First-principles data

When Sr3Al2As3P (space group C2) (+1.2% uniaxial strain along [100]) is calculated with BEEF-vdW, the energy relative to the unstrained cell is 0.804 meV/atom and the uniaxial stress, positive in tension is 0.815 GPa.
When GeSe2 (P21/c) is measured, the band gap is 2.5 eV (crystalline). When GeSe2 (space group I-42d) is calculated with HSE06, the calculated smallest direct gap is 2.784 eV.
We ran PBEsol on MoTa$_2$V$_3$C$_3$ (space group P3m1, trigonal) (remark: without LO-TO splitting) and found that its highest zone-center phonon is 677 cm⁻¹.
When SiAsS (space group P$\bar{1}$, triclinic) is calculated with rVV10, the volume is 23.7 Å³ per atom.
We ran LDA on NiAs-type AlAs (space group P6$_3$/mmc, hexagonal) and found that its density of states within about 0.2 eV of the Fermi level is 0.209 states/eV per atom and its mean Fermi velocity is 6.649 10⁵ m/s.
We ran r2SCAN+D3(BJ)-ATM on Tl$_6$WO$_{12}$ (space group R$\bar{3}$, rhombohedral) (on the lattice of Sc6WO12) (remark: doubtful) and found that its mean electronic relative permittivity is 5.927 and its long-wavelength refractive index (mean over directions) is 2.435.
When Ga$_3$PAs$_2$ (space group P3m1, trigonal) is calculated with RS-DDH, the calculated band gap is 1.38 eV.
We ran AM05 on BaPt$_2$As$_2$ (space group I4/mmm, tetragonal) and found that its formation energy is -0.74 eV per atom.
When CuAu$_7$Ag$_2$ (space group C2, monoclinic) is calculated with r2SCAN, the density is 16.25 g/cm³, the mean distance to the nearest neighbour is 2.831 Å, the lattice constant a is 5.008 Å, the lattice constant b is 14.43 Å, the lattice constant c is 5.007 Å and the β of the conventional cell is 110.6 °.
We ran PBEsol on MnFe$_7$ (space group Fm$\bar{3}$m, cubic) (remark: doubtful) and found that its formation energy is 0.00 eV per atom.
When Al3PBi2 (space group P3m1) is calculated with r2SCAN, the density is 5.250 g/cm³, the mean distance to the nearest neighbour is 2.558 Å, the lattice constant a is 4.282 Å, the lattice constant c is 10.55 Å and the mean distance from the Bi site to its 4 nearest neighbours is 2.694 Å.
We ran PBEsol on Sr$_2$Ag$_3$Al (space group Cm, monoclinic) and found that its phonon-limited resistivity at 300 K is 35.4 μΩ cm.
When ordered SnS$_{0.25}$Te$_{0.75}$ (space group R$\bar{3}$m, rhombohedral) (+2% uniaxial strain along [11-20]) is calculated with HSE06, the calculated band gap is 0.00 eV.
When In$_3$Ga$_2$Al$_2$P$_7$ (space group R3m, rhombohedral) is calculated with r2SCAN, the calculated smallest direct gap is 1.449 eV.
When YSc$_2$InN$_4$ (space group Pmm2, orthorhombic) (+1% biaxial strain in the (010) plane) is calculated with optPBE-vdW, the volume is 13.0 Å³ per atom.
We ran HSEsol on VGeP (space group I4mm, tetragonal) and found that its density of states within about 0.2 eV of the Fermi level is 0.128 states/eV per atom.
When Fe$_2$Al (space group I4/mmm, tetragonal) is calculated with PBEsol, the volume is 11.6 Å³ per atom.
When InCl (Cmcm) is measured, the density is 4.18 g/cm³ (red form). We ran r2SCAN on InCl (space group Cmcm) and found that its lattice constant a is 4.295 Å, its lattice constant b is 12.37 Å, its lattice constant c is 4.444 Å, its density is 4.228 g/cm³, its mean distance to the nearest neighbour is 2.816 Å and its shortest distance from Cl to its first shell of neighbours is 2.816 Å.
We ran rVV10 on CdSn$_2$I$_6$ (space group C2/m, monoclinic) (-0.5% uniaxial strain along [100]) and found that its calculated band gap is 1.27 eV.
When ZrTa$_3$Si$_3$GeTe$_4$ (space group Cm, monoclinic) is calculated with SOGGA11, the density of states within about 0.4 eV of the Fermi level is 0.400 states/eV per atom.
When ordered Ge$_{0.375}$Si$_{0.625}$ (space group I$\bar{4}$2m, tetragonal) is calculated with HSE06, the calculated smallest direct gap is 1.171 eV.
When Nb$_2$Pd$_3$Pt$_3$ (space group C222, orthorhombic) is calculated with HSE06, the formation energy is -0.70 eV per atom.
We ran MACE-MPA-0 (machine-learned potential) on ordered Mg$_{0.2}$Hg$_{0.8}$O (space group I$\bar{4}$, tetragonal) (remark: doubtful: the cell is unstable against strain in DFT) and found that its elastic constant C44 is 22.60 GPa, its Poisson's ratio (Hill average) is 0.426, its longitudinal speed of sound in a polycrystal is 3.564 km/s, its transverse speed of sound in a polycrystal is 1.280 km/s and its elastic Debye temperature is 168.1 K.
We ran LDA on TaPt (space group P4/mmm) and found that its volume is 15.5 Å³ per atom.
When LiHfIrGe (space group F$\bar{4}$3m, cubic) (+1.5% shear strain between [001] and [110]) is calculated with LAK, the calculated band gap is 1.63 eV.
We ran optB88-vdW on HfIn$_2$Al (space group I$\bar{4}$m2, tetragonal) and found that its density of states within about 0.2 eV of the Fermi level is 0.342 states/eV per atom and its mean Fermi velocity is 6.635 10⁵ m/s.
In experiments on SnS2 (P-3m1), the highest zone-centre phonon is 339 cm⁻¹ (single crystal, room-temperature far-infrared reflectivity). We ran r2SCAN+D3(BJ) on 4H-SnS2 (space group P63mc) (remark: without LO-TO splitting) and found that its highest zone-center phonon is 363 cm⁻¹.
We ran HSE06 on Ni$_4$In$_7$Sn (space group P$\bar{4}$3m, cubic) and found that its shear modulus (Hill average) is 36.82 GPa, its Young's modulus (Hill average) is 97.10 GPa, its highest zone-centre vibration of the computed cell is 192.9 cm⁻¹, its Poisson's ratio (Hill average) is 0.318, its longitudinal speed of sound in a polycrystal is 4.111 km/s and its transverse speed of sound in a polycrystal is 2.122 km/s.
In the lab, Zn2SiO4 (willemite, R-3) shows a band gap of 5.4 eV. When Zn$_2$SiO$_4$ (space group I$\bar{4}$2m, tetragonal) is calculated with r2SCAN, the calculated band gap is 3.29 eV.
When MgCa$_3$O$_4$ (space group Cmmm, orthorhombic) is calculated with PET-OMat-S (machine-learned potential), the mean lattice thermal conductivity at 300 K is 6.657 W/(m K) and the mean lattice thermal conductivity at 300 K with a single isotope of each element is 6.708 W/(m K).
We ran PBEsol on Cu$_2$Hg$_2$Sc$_2$TeS$_5$ (space group P1, triclinic) (remark: without LO-TO splitting) and found that its highest zone-center phonon is 357 cm⁻¹.
We ran HSE06 on Ta$_3$Pd$_2$ (space group I4/mmm, tetragonal) (on the lattice of V3Pd2) and found that its density of states within about 0.2 eV of the Fermi level is 0.462 states/eV per atom.